rock-salt PbTe (space group Fm-3m)
functional: B3LYP
elastic constant C33: 91.7 GPa
elastic constant C44: 15.5 GPa
elastic constant C66: 15.5 GPa
observed: C44 = 13.43 GPa (altaite, 298 K)

BIBO (BiBO)
functional: PBE0
theoretical least direct gap: 6.56 eV

cubic iron disulphide
functional: PBE+U
spin moment of Fe: 3.45 μB

åkermanite (dicalcium magnesium disilicate)
functional: vdW-DF3-opt2
volume: 12.7 Å³ per atom
observed: volume = 12.82 Å³/atom (348 K, diffraction)

strontium gallate (SrGa2O4) (space group P21/c, monoclinic)
functional: PBE
static dielectric constant: 11.2
observed: static permittivity = 9.2 (ceramic, microwave frequency, sintered at 1275 C)

bixbyite dysprosium(III) oxide
functional: rVV10
volume: 15.4 Å³ per atom
observed: volume = 15.01 Å³/atom (diffraction)

columbite manganese niobate
functional: revPBE
lattice constant a: 14.571 Å
lattice constant b: 5.900 Å
lattice constant c: 5.126 Å
observed: a = 14.424, b = 5.761, c = 5.084 Å (diffraction, on the paper's own axes)

BaGa2Ge2O8 (space group P21/c, monoclinic)
functional: RPBE
remark: of the electrons alone, at long wavelengths
refractive index: 1.74
birefringence: 0.0290

LaPd2As2 (space group I4/mmm, tetragonal)
functional: r2SCAN+D4
lattice constant a: 4.317 Å
lattice constant c: 10.399 Å

Ba2InSbSe5 (space group Cmc21, orthorhombic)
functional: LAK
lattice constant a: 4.377 Å
lattice constant b: 19.615 Å
lattice constant c: 13.474 Å
observed: a = 4.305, b = 18.968, c = 13.034 Å (153 K, diffraction, on the paper's own axes)

tetragonal BiOBr (space group P4/nmm)
functional: vdW-DF2
remark: without LO-TO splitting
highest zone-center phonon frequency: 423 cm⁻¹

BaCu2GeS4 (space group P3121, trigonal)
functional: r2SCAN-L
formation energy: -0.93 eV per atom

CoTiO3 (space group R-3)
functional: r2SCAN
remark: the highest polar mode's
TO phonon at Γ: 670 cm⁻¹

boron carbide (B4C) (space group Cm, monoclinic)
functional: optB86b-vdW
bulk modulus: 238 GPa
observed: B4C (R-3m): bulk modulus = 253.7 GPa (298 K)

sodium chlorate (NaClO3) (space group P213, cubic)
functional: HSE06+D3
static dielectric constant: 5.0
observed: static permittivity = 5.9

wurtz-stannite Cu2MgSiS4, using the r²SCAN-relaxed structure
functional: PBE0
theoretical band gap: 3.77 eV
observed: band gap = 3.2 eV (orthorhombic)